## Gd$_3$Ni$_3$Zn (No. 63)
PBE+U results
calculated gap between occupied and unoccupied bands at the sampled k-points (may overestimate the band gap, reported as 0 below 0.1 eV): 0.00 eV

## lanthanum hexaboride (No. 221), +3% shear strain between [110] and [001]
DFT (PBE) results
lowest ω$_{opt}$(Γ) (< 0 if imaginary): 167.1 1/cm

## Sc$_3$MnO$_6$ (No. 36)
PBE+U results
maximum atom-resolved spin moment: 3.790 μ_B

## Cs$_2$HgS$_2$O$_6$ (No. 166)
revPBE results
remark: doubtful: it relaxed to a cell whose proportions differ from the given one's by over 8%
calculated lowest direct bandgap: 1.417 eV

## Cu$_2$NiSn (No. 216), at 5 GPa
DFT (PBE) results
average volume per atom: 13.5 A^3/atom
observed: Cu2NiSn (Fm-3m) at ambient pressure: volume 13.26 Å³/atom (diffraction)

## FeIr$_2$Ni (No. 187)
revPBE results
DOS within ~0.2 eV of E$_F$: 1.059 states/eV per atom
mean Fermi velocity ⟨v$_F$⟩: 3.272 10⁵ m/s
spin polarization ratio near the Fermi energy: 36.32 %
maximum atom-resolved spin moment: 1.924 μ_B

## GeSiO4 (C2), +3% uniaxial strain along [001]
rigid-ion Morse (force field) results
remark: doubtful
energy difference ΔE with respect to the unstrained lattice: 2.241 meV atom⁻¹
σ$_{uniaxial}$ (tensile > 0): 1.453 GPa

## InS (P63/mmc)
PET-OMAD-S+D3(BJ) (machine-learned potential) results
average volume per atom: 24.7 A^3/atom
observed: InS (Pnnm): volume 23.29 Å³/atom (diffraction)

## barium metatitanate (No. 38)
DFT (PBEsol) results
lowest ω$_{opt}$(Γ) (< 0 if imaginary): -78.90 1/cm
mean clamped-ion dielectric constant: 6.028
mean long-wavelength refractive index: 2.455
observed: refractive index 2.395 (orthorhombic, at 589 nm, least principal value); BaTiO3 (P4mm): electronic permittivity 5.8 (square of refractive index)

## SiSn (F-43m)
optB88-vdW results
remark: without LO-TO splitting
highest phonon wavenumber at q = 0 (without LO–TO splitting): 334 1/cm

## Ba2TiSnO6 (P4/mmm)
SCAN results
effective mass of electrons: 0.39 m_e

## Ag$_2$AlInTe$_4$ (No. 82), +1.6% biaxial strain in the (001) plane, other dimensions held
DFT (r2SCAN) results
calculated bandgap energy: 0.96 eV

## matlockite-type SrFCl (P4/nmm)
revPBE results
effective mass of electrons: 0.57 m_e

## Fe$_4$RhCo$_3$ (No. 123), -3.6% biaxial strain in the (001) plane, other dimensions held
DFT-LDA results
DOS within ~0.2 eV of E$_F$: 1.157 states/eV per atom
spin polarization ratio near the Fermi energy: -52.85 %
maximum atom-resolved spin moment: 2.554 μ_B

## zinc-blende indium monoarsenide (No. 216), +1.8% shear strain between [001] and [110]
DFT (r2SCAN) results
calculated bandgap energy: 0.24 eV
observed: unstrained InAs (F-43m): band gap 0.36 eV

## lithium bismuthate (No. 167)
DFT (PBE) results
B$_0$: 106 GPa

## MgCdSSe (No. 156)
DFT (PBEsol) results
average volume per atom: 25.4 A^3/atom

## BiVS$_4$ (No. 187), +1.6% uniaxial strain along [11-20]
PBE+D3(BJ) results
average volume per atom: 20.1 A^3/atom

## anhydrous calcium sulfate (No. 216), +1% uniaxial strain along [001], other dimensions held
DFT (PBEsol) results
average nearest-neighbor distance: 1.598 angstrom
shortest S nearest-neighbour distance: 1.479 angstrom
longest center-to-vertex distance in the S coordination polyhedron: 1.479 angstrom

## ordered W$_{0.5}$Mo$_{0.5}$N (No. 12)
revPBE results
remark: doubtful: the average over energy may be far from the value at the Fermi level itself, and can even change the other way
DOS within ~0.4 eV of E$_F$: 0.459 states/eV per atom

## ordered Ga$_{0.5}$Al$_{0.5}$P (No. 160), -3% uniaxial strain along [1-100]
PET-OMAD-S (machine-learned potential) results
average volume per atom: 20.0 A^3/atom

## SmFe6Ge6 (No. 63)
DFT (PBE) results
E$_{form}$: -0.26 eV/atom

## BaSrZrGeO6 (F-43m)
DFT (r2SCAN) results
average volume per atom: 12.9 A^3/atom

## cubic strontium manganese trioxide, at 4.5 GPa
rVV10 results
c$_{44}$: 120.2 GPa
maximum atom-resolved spin moment: 2.305 μ_B
Poisson's ratio (Voigt–Reuss–Hill average): 0.247
longitudinal sound speed in the polycrystalline material: 7.829 km/s
transverse acoustic velocity v$_T$ in polycrystalline form: 4.540 km/s
Debye temperature Θ$_D$ from the average sound velocity: 672.4 K
observed: SrMnO3 (cubic perovskite, Pm-3m) at ambient pressure: ordered moment 2.6 μB (for Mn)

## BaFe$_2$S$_4$ (No. 87), -1% uniaxial strain along [001]
DFT-LDA results
a-axis length: 7.286 angstrom
c-axis lattice parameter: 4.904 angstrom
crystal density: 4.813 g/cm^3
average nearest-neighbor distance: 2.244 angstrom
shortest Fe nearest-neighbour distance: 2.087 angstrom
longest center-to-vertex distance in the Fe coordination polyhedron: 2.087 angstrom

## wurtzite magnesium telluride
GW (G₀W₀@LDA) results
calculated lowest direct bandgap: 3.409 eV
observed: band gap 3.49 eV (β, wurtzite, direct)

## TiNbN$_2$ (No. 123)
WC results
remark: doubtful
mean Fermi velocity ⟨v$_F$⟩: 7.459 10⁵ m/s

## zirconium orthogermanate (No. 119)
DFT (PBE) results
calculated bandgap energy: 2.97 eV

## alpha-copper indium selenide, -2% uniaxial strain along [001]
DFT (PBEsol) results
average volume per atom: 24.0 A^3/atom
observed: unstrained CuInSe2 (I-42d): volume 24.26 Å³/atom (diffraction)

## BiSbSe$_3$ (No. 160)
PBE+D3(BJ) results
crystal density: 6.935 g/cm^3
average nearest-neighbor distance: 2.865 angstrom
a-axis length: 4.084 angstrom
c-axis lattice parameter: 28.23 angstrom
Se-site bond distance averaged over the first neighbor shell: 2.928 angstrom

## KNa2PS4 (I-42m), on the lattice of KAg2PS4
HSE06@PBE results
calculated lowest direct bandgap: 3.826 eV

## ordered Sc$_{0.5}$Ga$_{0.5}$N (No. 156)
DFT-LDA results
E$_{form}$: -1.36 eV/atom